First-principles data

FeCl2 [#12] was studied in r2SCAN+rVV10 (remark: not the ground state), where its V/N equals 21.1 Å3/atom. Experimentally, FeCl2 (R-3m) has a volume of 21.91 Å³/atom (diffraction).
Within SevenNet-0 (machine-learned potential), Nb3Te4 [#176] (ε_[1-100] = -1%, uniaxial) is found to have a V/N of 26.4 Å3/atom. Experimentally, unstrained Nb3Te4 (P63/m) has a volume of 25.69 Å³/atom (diffraction).
Cu2CdSnO4 [P-3m1] (at 1 GPa) was studied in LDA, where its V/N equals 11.9 Å3/atom.
Within r2SCAN, Sn2Cu3Ni2Co [#6] (ε_[100] = -3%, uniaxial) is found to have a V/N of 13.0 Å3/atom.
TaZrSi2 [#47] was studied in PBEsol, where its V/N equals 16.4 Å3/atom.
Within MEAM (force field), Fe [#225] (under biaxial strain of +4.5% in the (110) plane) is found to have a V/N of 12.2 Å3/atom. In experiments on unstrained Fe (Fm-3m), the volume is 11.58 Å³/atom (diffraction).
Ag2S [Cmce] was studied in PBEsol, where its V/N equals 17.7 Å3/atom. When Ag2S (P21/c) is measured, the volume is 17.97 Å³/atom (diffraction).
AlB2As3 [#164] (under 1 GPa pressure) was studied in PBE+D3(BJ), where its V/N equals 15.9 Å3/atom.